Calculated properties

Experimentally, unstrained LaMnSi2 (Cmcm) has a volume of 18.86 Å³/atom (293 K, diffraction). At the MACE-MPA-0 (machine-learned potential) level, LaMnSi2 in Cmcm (-2% biaxial strain in the (010) plane) shows a volume per atom of 19 Å^3/atom.
At the r2SCAN+D3(BJ) level, CsTlClF2 in Imm2 shows a volume per atom of 25 Å^3/atom.
In experiments on PbTiO3 (P4mm), the volume is 12.67 Å³/atom (158 K, diffraction). At the GGA-PBE level, PTO (PbTiO3) in R3m shows a volume per atom of 13 Å^3/atom.
Experimentally, unstrained Ge (Fd-3m) has a volume of 22.63 Å³/atom (diffraction). According to GGA-PBE, 4H-germanium (-2% biaxial strain in the (0001) plane) has a volume per atom of 23 Å^3/atom.